When hexagonal Zr6FeTe2 [P-62m, hexagonal] is calculated with GGA-PBEsol, the volume is 20.4 Å^3/atom. We ran GGA-PBEsol on tetragonal Sr2SbTaO6 [P4/mmm, tetragonal] (at p = 8 GPa) and found that its volume is 13.6 Å^3/atom. When trigonal ordered AlAs0.5Sb0.5 [P3m1, trigonal] is calculated with GGA-PBEsol, the volume is 25.9 Å^3/atom. We ran GGA-PBEsol on Sr2ZrRuO6 [P4/mmm] and found that its volume is 12.9 Å^3/atom. Measurements on SiC (24-layer polytype, R3m) find a volume of 10.37 Å³/atom (diffraction). When orthorhombic carborundum [Imm2, orthorhombic] is calculated with GGA-PBEsol, the volume is 10.6 Å^3/atom. We ran MACE-MPA-0 (machine-learned potential) on Ta2CN [P3m1] (-3% biaxial strain in the (0001) plane) and found that its volume is 12.7 Å^3/atom. When monoclinic KBiZr2O6 [C2/m, monoclinic] ((010) biaxial strain, ε = +0.75%) is calculated with GGA-PBE, the volume is 18.9 Å^3/atom. We ran PBE+D3(BJ) on hexagonal NbWS4 [P-6m2, hexagonal] (at p = 1 GPa) and found that its volume is 17.7 Å^3/atom. We ran PBEsol+D3(BJ) on tetragonal SnCdTe2 [P4/mmm, tetragonal] and found that its volume is 27.5 Å^3/atom. When Si2GeSn [R3m] (-1.2% biaxial strain in the (0001) plane) is calculated with GGA-PBEsol, the volume is 23.5 Å^3/atom. When monoclinic MnFe4Ni11 [Cm, monoclinic] ((010) biaxial strain, ε = +1.2%) is calculated with MACE-MPA-0 (machine-learned potential), the volume is 11.4 Å^3/atom. When orthorhombic In3PAs2 [Imm2, orthorhombic] is calculated with GFN1-xTB (tight binding), the volume is 27.5 Å^3/atom. When orthorhombic ScSr2TaO6 [Pmm2, orthorhombic] (+1% axial strain in the [100] direction) is calculated with GGA-PBE, the volume is 13.7 Å^3/atom. When orthorhombic Ti3CN2 [Immm, orthorhombic] ((010) biaxial strain, ε = -1.2%) is calculated with MACE-MPA-0 (machine-learned potential), the volume is 9.5 Å^3/atom. When NiFeCo [I4mm] is calculated with GGA-PBE, the volume is 11.2 Å^3/atom. We ran r²SCAN on orthorhombic ordered AlP0.25Sb0.75 [Pmm2, orthorhombic] and found that its volume is 27.0 Å^3/atom. We ran PBE+U on orthorhombic Eu2InGaO5 [Ima2, orthorhombic] and found that its volume is 15.1 Å^3/atom. When orthorhombic titanium orthosilicate [Cmmm, orthorhombic] is calculated with r²SCAN+D3(BJ), the volume is 9.0 Å^3/atom. We ran GGA-PBE on TaP [P-6m2] and found that its volume is 15.9 Å^3/atom. When trigonal ordered MgS0.5Te0.5 [P3m1, trigonal] is calculated with DFT-LDA, the volume is 26.7 Å^3/atom. Measurements on PbTe (Fm-3m) at ambient pressure find a volume of 33.36 Å³/atom (120 K, diffraction). We ran GGA-PBE on cubic lead monotelluride [Fm-3m, cubic] (at p = 4 GPa) and found that its volume is 32.3 Å^3/atom. When hexagonal NiMoSi [P-62m, hexagonal] (at p = 3 GPa) is calculated with PET-MAD-S 1.6 (machine-learned potential), the volume is 12.8 Å^3/atom. When hexagonal Al4SbPS3 [P-6m2, hexagonal] is calculated with GGA-PBE, the volume is 21.1 Å^3/atom. Measurements on VPt2 (Immm) find a volume of 14.39 Å³/atom (diffraction). We ran MACE-MPA-0 (machine-learned potential) on MoPt2-type VPt2 [Immm] and found that its volume is 14.7 Å^3/atom. We ran GGA-PBE on tetragonal ordered Cd0.2Hg0.8Te [I-4m2, tetragonal] and found that its volume is 36.8 Å^3/atom. When monoclinic ordered TaWGe1.5Si2.5 [Pm, monoclinic] is calculated with GGA-PBEsol, the volume is 14.5 Å^3/atom. In the lab, unstrained KMgF3 (Pm-3m) shows a volume of 12.70 Å³/atom (diffraction). When cubic perovskite potassium trifluoromagnesate ((110) biaxial strain, ε = +1%) is calculated with RPBE, the volume is 14.3 Å^3/atom. We ran GGA-PBE on rhombohedral ordered ZnS0.5Te0.5 [R3m, rhombohedral] (+1.5% axial strain in the [0001] direction) and found that its volume is 24.8 Å^3/atom. When orthorhombic IrMoO5 [Amm2, orthorhombic] ((001) biaxial strain, ε = -0.8%) is calculated with GGA-PBEsol, the volume is 12.8 Å^3/atom. When Cu2In2Se3S [C2] (+1.6% uniaxial strain along [010]) is calculated with WC, the volume is 23.9 Å^3/atom. We ran GGA-PBE on CsCl-type TiCo (remark: doubtful) and found that its volume is 13.2 Å^3/atom. As measured, unstrained RbAlO2 (Fd-3m) has a volume of 15.47 Å³/atom (diffraction). We ran GGA-PBE on cubic rubidium aluminate [Fd-3m, cubic] ((111) biaxial strain, ε = +1.6%) and found that its volume is 17.1 Å^3/atom.